First-principles data

NaAlS₂ (sodium aluminum sulfide) [C2/c] by MACE-MPA-0 (machine-learned potential) (remark: without LO-TO splitting) → highest optical phonon frequency at Γ 477 1/cm
Rh3Cd2Sb [P-3m1] by SevenNet-l3i5 (machine-learned potential) (remark: doubtful: the cell is unstable against strain in DFT) → bulk modulus 158 GPa
ordered GaAs₀.₂Sb₀.₈ [I4̄m2], with the lattice vectors of In₅AsSb₄ by HISS+SOC → calculated band gap 0.00 eV [measured: unstrained GaAs0.2Sb0.8 (alloy, F-43m): band gap 0.68 eV (polycrystal, 300 K, optical)]
L10 PdMn [P4/mmm], +1% biaxial strain parallel to (001) by DFT-r2SCAN → cell volume per atom 15.0 A^3/atom [measured: unstrained PdMn (P4/mmm): volume 14.84 Å³/atom (diffraction)]